Ni-Sn compound Ni3Sn4 [C2/m, monoclinic], (100) plane strained biaxially by -1% / GGA-PBEsol / volume 17.3 Å³/atom; vs measured: unstrained Ni3Sn4 (C2/m): volume 17.86 Å³/atom (diffraction)
Y2NAs [P3m1, trigonal] / PET-OMat-S (machine-learned potential) (remark: without LO-TO splitting) / highest Γ-point phonon frequency 478 cm-1
cubic perovskite calcium titanium oxide / r2SCANh / calculated band gap Eg 3.17 eV; vs measured: CaTiO3 (perovskite, Pnma): band gap 3.5 eV (approximate)
Sc2YN3 [P-3m1] / GGA-PBE / volume 12.6 Å³/atom
strontium magnesium iridium oxide Sr2MgIrO6 [Fm-3m, cubic] / GGA-PBE / lattice parameter along the a axis 7.955 Å / mass density 6.434 g/cm³ / average nearest-neighbor distance 2.126 Å
ordered Sn0.75Ge0.25O [Cm, monoclinic], pressurized to 2 GPa / GLLB-SC / calculated Eg^dir 2.747 eV
platinum palladium cobalt germanide PtPdCo2Ge4 [Pm, monoclinic] / GGA-PBE / volume 15.0 Å³/atom
cesium lithium bismuth bromide Cs2LiBiBr6 [Fm-3m, cubic] / SCAN / volume 34.7 Å³/atom
ordered Y2Ga0.5Al0.5As3 [P3m1, trigonal] / GGA-PBEsol / harmonic mean of the directional hole effective masses 0.206 mₑ
TiNbC2 [P4/mmm] / GGA-PBE / mass density 6.360 g/cm³ / average nearest-neighbor distance 2.200 Å / lattice parameter along the a axis 3.127 Å / lattice parameter c 4.399 Å / ⟨dNN⟩ (Nb site, 6-fold coordination) 2.208 Å
Re (rhenium) [P63/mmc, hexagonal], +3% axial strain in the [0001] direction / GGA-PBEsol / volume 14.8 Å³/atom
LiFeZr2O6 [Amm2] / GGA-PBEsol (remark: not the ground state) / mass density 4.111 g/cm³ / average nearest-neighbor distance 1.940 Å / lattice parameter along the a axis 8.009 Å / b lattice parameter 5.592 Å / lattice parameter c 6.156 Å / ⟨dNN⟩ (Li site, 7-fold coordination) 2.636 Å